First-principles data

formula & symmetry & case & theory & remark & result & expt. \\
\hline
PtRu$_6$CuAl$_8$ & Pmmm, No. 47 & - & DFT-LDA & - & crystal density 8.595 g/cm³; mean NN distance 2.535 Å; lattice parameter a 3.001 Å; cell length b 5.965 Å; c 11.66 Å; average Ru-site bond length (8 nearest neighbors) 2.553 Å & - \\
Nb$_5$MoC$_3$B$_3$ & P3m1, No. 156 & - & r2SCAN meta-GGA & - & crystal density 7.527 g/cm³; mean NN distance 2.208 Å; lattice parameter a 3.259 Å; c 15.08 Å; average B-site bond length (6 nearest neighbors) 2.240 Å & - \\
Pd$_2$GeSi & Pmm2, No. 25 & - & DFT (PBE) & - & crystal density 7.716 g/cm³; mean NN distance 2.516 Å; lattice parameter a 2.832 Å; cell length b 3.754 Å; c 6.348 Å; average Pd-site bond length (8 nearest neighbors) 2.637 Å & - \\
MgCdZnSe$_3$ & P3m1, No. 156 & - & DFT (PBE) & - & crystal density 4.546 g/cm³; mean NN distance 2.555 Å; lattice parameter a 4.223 Å; c 20.77 Å; average Se-site bond length (4 nearest neighbors) 2.591 Å & - \\
NbTaV2Si4 & Pmmm & - & DFT (PBEsol) & - & crystal density 7.192 g/cm³; mean NN distance 2.506 Å; lattice parameter a 3.352 Å; cell length b 4.437 Å; c 7.575 Å; average Nb-site bond length (12 nearest neighbors) 2.743 Å & - \\
Mg$_3$ZnO$_4$ & Pm$\bar{3}$m, No. 221 & - & DFT (PBEsol) & - & crystal density 4.439 g/cm³; mean NN distance 2.115 Å; lattice parameter a 4.230 Å; average Zn-site bond length (6 nearest neighbors) 2.115 Å & - \\
Ni$_4$N & P$\bar{4}$3m, No. 215 & - & DFT (PBE) & - & crystal density 7.678 g/cm³; mean NN distance 1.752 Å; lattice parameter a 3.775 Å; first-shell ⟨d⟩ at the Ni site 1.752 Å & - \\
ScRuNi$_2$O$_6$ & R3, No. 146 & - & DFT (PBE) & not the ground state & crystal density 5.665 g/cm³; lattice parameter a 5.095 Å & - \\
Na$_2$TeO$_4$ & Fddd, No. 70 & - & DFT (PBE) & - & crystal density 3.474 g/cm³; mean NN distance 1.991 Å; lattice parameter a 6.483 Å; cell length b 10.82 Å; c 12.95 Å; average Te-site bond length (4 nearest neighbors) 1.848 Å & Na2TeO4 (orthorhombic, Pbcn): density 4.28 g/cm³ (measured density) \\
PtNi3Pb2Si2 & Pm & - & DFT (PBE) & - & crystal density 10.53 g/cm³; mean NN distance 2.427 Å; lattice parameter a 6.035 Å; cell length b 3.533 Å; c 6.225 Å; interaxial angle β in the conventional cell 90.77 deg & - \\
V$_2$SSe$_3$ & P3m1, No. 156 & - & PBE+D3(BJ) & - & crystal density 5.660 g/cm³; mean NN distance 2.433 Å; lattice parameter a 3.267 Å; c 11.77 Å; average V-site bond length (6 nearest neighbors) 2.446 Å & - \\
corundum (Al$_2$O$_3$) & - & P = 7.5 GPa & DFT (PBEsol) & - & crystal density 4.070 g/cm³; mean NN distance 1.844 Å; min. NN distance for Al 1.844 Å & Al2O3 (α (corundum), R-3c) at ambient pressure: density 3.96 g/cm³ (ceramic, 99.9% pure) \\
NbSiC2 & P3m1 & P3m1 order with 12% unlike pairs & DFT (PBEsol) & - & crystal density 4.979 g/cm³; mean NN distance 1.964 Å; lattice parameter a 3.205 Å; c 21.74 Å & - \\
Al$_4$AsSb$_2$P & Pm, No. 6 & - & r2SCAN meta-GGA & - & crystal density 3.733 g/cm³; mean NN distance 2.476 Å; lattice parameter a 7.192 Å; cell length b 4.153 Å; c 7.221 Å; interaxial angle β in the conventional cell 109.4 deg & - \\
KAg$_2$AuO$_2$ & Imm2, No. 44 & - & DFT (PBE) & - & crystal density 6.445 g/cm³; mean NN distance 2.214 Å; lattice parameter a 4.106 Å; cell length b 4.928 Å; c 12.32 Å; first-shell ⟨d⟩ at the Ag site 2.378 Å & - \\
WMoN$_2$ & P$\bar{6}$m2, No. 187 & ordered, space group P$\bar{6}$m2, 62% unlike pairs & r2SCAN meta-GGA & - & crystal density 12.54 g/cm³; mean NN distance 2.171 Å; lattice parameter a 5.720 Å; c 5.754 Å & - \\
Hf$_3$CrC$_2$N$_2$ & P4mm, No. 99 & - & DFT (PBE) & - & crystal density 11.42 g/cm³; mean NN distance 2.168 Å; lattice parameter a 3.218 Å; c 8.975 Å; average Cr-site bond length (6 nearest neighbors) 2.234 Å & - \\
AgIn & Imma, No. 74 & - & r2SCAN meta-GGA & - & crystal density 8.812 g/cm³; mean NN distance 2.839 Å; lattice parameter a 7.083 Å; cell length b 8.345 Å; c 5.679 Å & - \\
PdNi$_3$Si$_8$ & P4/mmm, No. 123 & - & DFT (PBE) & - & crystal density 4.948 g/cm³; mean NN distance 2.377 Å; lattice parameter a 3.847 Å; c 11.50 Å; average Pd-site bond length (8 nearest neighbors) 2.521 Å & - \\
1T-NbTe$_2$ & P$\bar{3}$m1, No. 164 & - & PBE+D3(BJ) & - & crystal density 7.693 g/cm³; mean NN distance 2.788 Å; lattice parameter a 3.632 Å; c 6.577 Å; average Nb-site bond length (6 nearest neighbors) 2.788 Å & NbTe2 (C2/m): density 7.6 g/cm³; NbTe2 (P-3m1): a = 3.66 Å (nanostructure) \\
CuBiSe$_2$ & R3m, No. 160 & - & DFT (PBE) & - & crystal density 6.465 g/cm³; mean NN distance 2.574 Å; lattice parameter a 4.208 Å; c 21.63 Å; average Bi-site bond length (4 nearest neighbors) 2.884 Å & - \\
rhombohedral BiAlO$_3$ & - & - & DFT (PBEsol) & - & crystal density 8.573 g/cm³; mean NN distance 1.974 Å; lattice parameter a 5.363 Å; c 13.25 Å; average Bi-site bond length (6 nearest neighbors) 2.407 Å & density 8.201 g/cm³ (perovskite, from unit-cell volume), a = 5.375, c = 13.393 Å (trigonal) \\
Ca$_2$ScNbO$_6$ & Pmm2, No. 25 & - & DFT (PBEsol) & - & crystal density 3.982 g/cm³; mean NN distance 2.007 Å; lattice parameter a 3.947 Å; cell length b 7.915 Å; c 4.191 Å; average Ca-site bond length (12 nearest neighbors) 2.839 Å & - \\
Sn$_2$Sb$_2$O$_5$ & P$\bar{3}$m1, No. 164 & - & rev-vdW-DF2 & - & crystal density 6.445 g/cm³; mean NN distance 2.373 Å; lattice parameter a 3.555 Å; c 13.21 Å; average Sn-site bond length (6 nearest neighbors) 2.514 Å & - \\